DFT results

## GaBr2 (space group C2/m), at 3 GPa
HSE06 results
conduction-band effective mass: 0.33 mₑ

## Y₆WO₁₂ (space group R3̄, no. 148), [0001] axis strained uniaxially by -1%
MACE-MPA-0 (machine-learned potential) results
total energy per atom referenced to zero strain: 0.886 meV atom⁻¹
σ (uniaxial, tension positive): -2.046 GPa

## NaAg2AlCl6 (space group Fm-3m)
r2SCAN results
theoretical min. direct gap: 2.256 eV

## WMo₅N₃ (space group P3m1, no. 156), (0001)-plane biaxial strain: +3%, cell clamped out of plane
vdW-DF-C09 results
electronic DOS in a window of about ±0.2 eV centered on the Fermi energy: 0.620 states/eV per atom

## TaPd₂Al (space group P6₃/mmc, no. 194)
WC+SOC results
theoretical VBM–CBM gap: 0.00 eV

## Ni₂MnGa (space group I4/mmm, no. 139), pressure: 15 GPa
N12 results
μ_orb of the most magnetic element: 0.028 μB

## K2NiF4-type Ba₂ZrO₄
LAK results
absorption edge at α = 10 μm⁻¹: 4.689 eV
reflectivity at 589 nm: 12.34 %
refractive index at a wavelength of 589 nm: 2.083
imaginary part of the refractive index at 589 nm: 0.000
refractive index at a wavelength of 193 nm: 2.192
imaginary part of the refractive index at 193 nm: 1.008

## Mn₄FeRu₃Ni₄In₄ (space group P4̄3m, no. 215)
PBEsol results
enthalpy of formation: 0.08 eV/atom

## Mg₂Ga (space group P6̄2c, no. 190), pressure: 2 GPa
OFR2 results
cell volume per atom: 18.6 A^3/atom
experimental value: Mg2Ga (P-62c) at ambient pressure: volume = 20.15 Å³/atom (diffraction)

## BaLu2O4 (space group Fd-3m)
MACE-MPA-0 (machine-learned potential) results
lowest zone-centre optic mode frequency (negative when imaginary): 78.96 1/cm

## Au₄Ge (space group I4̄2m, no. 121)
PET-OMat-S (machine-learned potential) results
cell volume per atom: 19.6 A^3/atom

## HgBe₂Te₃ (space group Imm2, no. 44)
SG4 results
lowest zone-centre optic mode frequency (negative when imaginary): 36.61 1/cm

## Mg₂ZrPbO₆ (space group R3, no. 146)
HSE06 results
conduction-band effective mass: 0.57 mₑ

## C₁₂H₈AuN₅O₃ (space group C2, no. 5), +0.75% isotropic strain within the (001) plane
r2SCAN+D4+SOC results
remark: doubtful
reciprocal of the direction-averaged inverse hole effective mass: 2.076 mₑ

## RbLiPtF₆ (space group P312, no. 149)
AM05 results
theoretical VBM–CBM gap: 2.65 eV

## C₄H₆Cl₁₀Si₄ (space group P1̄, no. 2)
PET-OMat-S+D3(BJ) (machine-learned potential) results
cell volume per atom: 18.8 A^3/atom
experimental value: volume = 18.94 Å³/atom (293 K, diffraction)

## HfZrTi₂Nb₄Ge₄ (space group Amm2, no. 38), [100] axis strained uniaxially by +2%
r2SCAN results
cell parameter a: 5.497 Å
cell length b: 5.393 Å
cell parameter along the c axis: 14.54 Å
theoretical density: 7.919 g/cm³
mean distance to the closest neighbouring atom: 2.702 Å
shortest Ge nearest-neighbour distance: 2.688 Å

## C₆H₆S₆ (space group P2₁/c, no. 14), [010] axis strained uniaxially by +2.4%
r2SCAN+D3(BJ) results
reciprocal of the direction-averaged inverse hole effective mass: 3.829 mₑ

## NbRh3 (space group P63/mmc)
r2SCAN results
elastic stiffness coefficient c33: 519.8 GPa
elastic stiffness coefficient c44: 118.5 GPa
Voigt-Reuss-Hill Poisson ratio ν_VRH: 0.282
longitudinal acoustic velocity (polycrystalline average): 6.311 km/s
S-wave velocity of the polycrystalline material: 3.479 km/s
θ_D from elastic constants: 473.9 K

## Sc₄PbAsTe₂ (space group P2/m, no. 10)
PBEsol results
B_0: 72 GPa

## Magnéli phase V₈O₁₅, [010] axis strained uniaxially by +2.25%
r2SCAN results
electronic DOS in a window of about ±0.4 eV centered on the Fermi energy: 0.400 states/eV per atom
spin polarization near the Fermi level: 99.81 %
largest local spin magnetic moment μ_spin: 1.222 μB
total energy per atom referenced to zero strain: 4.530 meV atom⁻¹
σ (uniaxial, tension positive): 6.627 GPa

## Pt₅IrGe₃ (space group Amm2, no. 38)
r2SCAN results
theoretical density: 16.56 g/cm³
mean distance to the closest neighbouring atom: 2.470 Å
cell parameter a: 3.681 Å
cell length b: 11.61 Å
cell parameter along the c axis: 6.505 Å
average nearest-neighbor distance at the 12-coordinate Ir site: 2.796 Å

## cubic Heusler Mn3Ge (space group Fm-3m)
HSE06 results
total magnetic moment per atom: 1.77 μB/atom
experimental value: Mn3Ge (D0_22, I4/mmm): saturation moment per atom = 0.23 μB (298 K, composition Mn3.4Ge)

## Pt₇Ge (space group Fm3̄m, no. 225), [110] axis strained uniaxially by -1%
r2SCAN results
cell volume per atom: 15.3 A^3/atom